Simulation summary

Calculations on monoclinic ZnBe$_2$Te$_3$ in Cc with DFT-HSE06 yield a calculated min. direct gap of 3.11 eV, a crystallographic density D$_x$ of 5.29 g/cm³ and an E$_{hull}$ (compound itself excluded from the hull) of 14 meV/atom.
With AMSET (on r2SCAN's bands), we obtain for rhombohedral LiGeCl$_3$ in R3c a μ$_n$ in the cell of 2.5 cm²/(V s) and a hole drift mobility in the PV cell of 1.5 cm²/(V s).
Calculations on the (001) orthorhombic Ti$_4$SiC$_2$ surface in Cmcm with DFT-r2SCAN yield a specific surface energy of 2.31 J m⁻².
With r2SCAN+rVV10, we obtain for the (110) surface of LiPbCl3 in Cmcm a specific surface energy of 0.36 J m⁻².
With DFT-r2SCAN, we obtain for hexagonal Hf$_2$Ta$_2$Al$_3$ in P6/mmm a net magnetic moment μ of 0.00 μ_B/atom.
Calculations on the (011) surface of Mg3Cu3Ga8 in Immm with DFT-r2SCAN yield a specific surface energy of 0.91 J m⁻².
Calculations on orthorhombic LiCaSb in Pnma (temperature: 300) with Boltzmann equation in the hybrid HSE06 yield an orientationally averaged κ$_{ph}$ at T = 300 K from the BTE with HSE06 force constants of 3.69 W/(m K), a κ$_L$ along the lowest-κ direction at 300 K (HSE06, BTE) of 2.77 W/(m K), a lattice thermal conductivity anisotropy ratio κ$_{max}$/κ$_{min}$ at 300 K (BTE, HSE06) of 1.53, a HSE06-BTE average phonon linewidth normalized by frequency at 300 K of 1.76 % and a relative weight of the Wigner coherence term in κ$_{lat}$ at 300 K (BTE with the HSE06 hybrid functional) of 2.98 %.
Calculations on MnGa2Se4 in I-4 with r2SCAN+rVV10 yield a net magnetic moment μ of 0.00 μ_B/atom.
As measured, Sm2Fe17N3 (R-3m) has a saturation moment per atom of 1.77 μB (rhombohedral). With DFT-r2SCAN, we obtain for Sm2Fe17N3 in R-3m (remark: 4f moments left out) a net magnetic moment μ of 2.03 μ_B/atom.
With derived from diffusion Monte Carlo on cohesion (with LDA's fixed nodes) and from the RPA on formation and cohesion (on r2SCAN's orbitals), we obtain for monoclinic Ca$_2$P$_2$S$_6$ in P2$_1$/c a cohesive energy missed by the RPA of 0.18 eV per atom.
Calculations on orthorhombic MnVO$_4$ in Cmcm with r2SCAN+U yield a cell volume per atom of 11.8 Å³ per atom.
With DFT-HSE06, we obtain for hexagonal RbVBr$_3$ in P6$_3$/mmc a calculated band gap of 4.11 eV.
Calculations on triclinic SnVO(PO$_4$) in P$\bar{1}$ with r2SCAN+U yield a highest magnetic moment on any atom of 1.53 Bohr magnetons, a magnetic polarization J of 0.00 T and a magnetic energy difference ΔE = E$_{other}$ − E$_{FM}$ (lowest-energy other order) of -1 meV per magnetic atom.
With spin-polarised G0W0 from r2SCAN (with r2SCAN+U's spin-orbit coupling added), we obtain for orthorhombic MgVO$_3$ in Cmcm (start: r²SCAN) a QP gap E$_g$ (G0W0/r2SCAN, with spin-orbit interaction) of 3.59 eV, a CBM spin splitting (G0W0+SOC, r²SCAN starting point) of 0.00 eV and an energy of the lowest unoccupied d level above the conduction band minimum (G0W0 on r2SCAN, with SOC) of 0.00 eV.
Calculations on L12 PtCu$_3$ with DFT-r2SCAN yield a cell volume per atom of 12.5 Å³ per atom.
With DFT-r2SCAN, we obtain for the (101) surface of Ba3Sn2 in P43212 a specific surface energy of 0.57 J m⁻².
With DFT-HSE06, we obtain for Ga2GeS in I-42d a calculated band gap of 1.57 eV.
Experiment gives SrY2O4 (Pnma) a band gap of 6.1 eV (vacuum-ultraviolet reflectance). With HSEsol, we obtain for CaFe2O4-type strontium yttrium oxide a calculated band gap of 5.24 eV.
Calculations on monoclinic AgZnGaS$_3$ in Cm with r2SCAN+rVV10 yield a crystallographic density D$_x$ of 4.56 g/cm³, an E$_{hull}$ (compound itself excluded from the hull) of 22 meV/atom and a cohesion energy of 3.57 eV per atom.
With r2SCAN+rVV10, we obtain for RbBeAs in P63/mmc a cell volume per atom of 24.1 Å³ per atom.
Calculations on LiLa(CN2)2 in P21/m with DFT-r2SCAN yield a shear modulus of 28 GPa and a modulus of elasticity of 75 GPa.
Calculations on the (010) monoclinic BaAl$_4$Se$_7$ surface in Pc with DFT-r2SCAN yield a specific surface energy of 0.49 J m⁻².
Calculations on TiSn2O4 in Pbam (no spin) with r2SCAN+rVV10 yield an E$_f$ of -2.26 eV per atom.
With DFT-r2SCAN, we obtain for triclinic Cu$_2$InAlSe$_3$S in P1 a first-stage gravimetric selenium release capacity of 14.7 %.